Computed values

monoclinic LiCsF2 (#15) by r2SCAN+rVV10 => atomic volume 17.2 Å³ per atom [lab value: volume = 17.88 Å³/atom (diffraction)]
rhombohedral CuNi2Si4 (#166) by r2SCAN => atomic volume 13.2 Å³ per atom
orthorhombic Rb2SiP2 (#72) by r2SCAN+rVV10 => atomic volume 29.2 Å³ per atom
cubic CdPtHo4 (#216) by r2SCAN => atomic volume 25.9 Å³ per atom
alpha-SrSiO3 (C2/c) by r2SCAN => atomic volume 14.9 Å³ per atom [lab value: volume = 14.87 Å³/atom (293 K, diffraction)]
lanarkite (Pb2O5S) by r2SCAN0 => atomic volume 15.6 Å³ per atom [lab value: volume = 15.39 Å³/atom (diffraction)]
rhombohedral Cu3YSe3 (#148) by r2SCAN => atomic volume 19.7 Å³ per atom
orthorhombic Ga2Sr3P4 (#58) by r2SCAN+rVV10 => atomic volume 24.8 Å³ per atom
NiTa8C4S8 (P-3m1) by r2SCAN => atomic volume 15.6 Å³ per atom
Sr2CuTeO6 (I4/m) by r2SCAN => atomic volume 12.5 Å³ per atom [lab value: volume = 12.49 Å³/atom (diffraction)]
monoclinic Hf4CO (#10) by r2SCAN => atomic volume 15.7 Å³ per atom
tetragonal Rh2YB2C (#139) by r2SCAN => atomic volume 12.2 Å³ per atom